According to MACE-MPA-0 (machine-learned potential), W2IrRu (I4/mmm) (in the W2IrCo lattice) (remark: without LO-TO splitting) has a highest optical phonon frequency at Γ of 223 cm⁻¹.

Experiment gives Pd3Sn (Pm-3m) a volume of 15.71 Å³/atom (diffraction). According to PBEsol, L12 Pd3Sn has a volume of 15.7 A^3/atom.

According to PBEsol, paramontroseite VO2 (Pnma) (+2.4% equibiaxial strain in (010)) has a density of states within about 0.4 eV of the Fermi energy of 0.506 states/eV per atom, a spin polarisation near the Fermi level of 86.92 %, a max. atomic spin moment m_s of 0.853 μB, a strain energy of 7.010 meV per atom and a mean in-plane stress (negative in compression) of 4.513 GPa.

At the optB88-vdW level, Ni5Al3 (Cmmm) (+1% equibiaxial strain in (010)) shows a volume of 11.8 A^3/atom.

According to r2SCAN+rVV10, NiSiS3 (C2/m) has a computed direct band gap of 1.101 eV.

According to SevenNet-l3i5 (machine-learned potential), BaAuSn2Ge (I4mm) has a G_VRH of 8.39 GPa, an E_Hill of 23.85 GPa, a c11 of 57.06 GPa, a c12 of 43.13 GPa, a c13 of 46.05 GPa and a c33 of 67.71 GPa.

According to LDA, BaCu2Al (R-3m) has a density of states within about 0.2 eV of the Fermi energy of 0.517 states/eV per atom and an average Fermi velocity of 5.577 10⁵ m/s.

According to r2SCAN, Zr6C2O (P-31m) has a density of states within about 0.2 eV of the Fermi energy of 0.878 states/eV per atom.

At the HSE06 level, Zr6C5 (C2/m) shows a density of states within about 0.4 eV of the Fermi energy of 0.205 states/eV per atom.

At the MACE-MPA-0 (machine-learned potential) level, Ga2Al3P3As2 (R3m) shows a volume of 21.8 A^3/atom.

According to r2SCAN, Ta4AlW5 (P4/mmm) has a volume of 16.5 A^3/atom.

According to HSEsol, MnWPt10 (C2/m) (remark: not the ground state) has a volume of 14.8 A^3/atom.

According to r2SCAN, Ba4PIBr4 (Cm) has an average bond length from I to its 3 closest atoms of 3.482 Å and an average bond length from Br to its 3 closest atoms of 3.282 Å.

According to SevenNet-l3i5 (machine-learned potential), MgCd3S4 (C2/m) has a formation energy of -0.72 eV per atom.

According to WC, RbLi2P (R-3m) has a formation energy of -0.58 eV per atom.

According to SevenNet-0 (machine-learned potential), ZnGaAl (F-43m) (remark: without LO-TO splitting) has a highest optical phonon frequency at Γ of 202 cm⁻¹.

At the WC level, LiRuIn2 (Fm-3m) shows a density of states within about 0.2 eV of the Fermi energy of 0.496 states/eV per atom and an average Fermi velocity of 6.444 10⁵ m/s.

According to LDA, Li2O (Fm-3m) has a direction-averaged hole mass m_h (harmonic mean) of 1.338 m_0.

When unstrained BP (F-43m) is measured, the electronic permittivity is 7.8 (300 K). When unstrained BP (zincblende, F-43m) is measured, the refractive index is 3.1 (300 K). At the r2SCAN level, zinc-blende BP (F-43m) (+1% [110] uniaxial strain) shows a frequency of the lowest Γ-point optical mode (negative values denote imaginary frequencies) of 805.1 cm⁻¹, an average high-frequency dielectric constant of 8.750 and a long-wavelength refractive index n_∞ averaged over polarisation directions of 2.958.

According to mTASK, In3AlN4 (Amm2) has a computed E_gap of 1.00 eV.

According to PET-MAD-S 1.6 (machine-learned potential), InGaAl2N3P (Pm) has a frequency of the lowest Γ-point optical mode (negative values denote imaginary frequencies) of 80.57 cm⁻¹.

At the r2SCAN level, InMnGaF6 (P312) (+3% biaxial strain in the (0001) plane) shows a frequency of the lowest Γ-point optical mode (negative values denote imaginary frequencies) of 51.63 cm⁻¹.

According to SevenNet-l3i5 (machine-learned potential), LaPd2Al (P6_3/mmc) (remark: without LO-TO splitting) has a highest optical phonon frequency at Γ of 260 cm⁻¹.

According to HSE06, CsCl3 (R-3m) has a c33 of 30.09 GPa, a c44 of 2.80 GPa, a Poisson's ratio (Hill) of 0.304, a longitudinal wave speed c_L in a polycrystal of 2.279 km/s, a v_t (polycrystal) of 1.209 km/s and a Θ_D (elastic) of 124.0 K.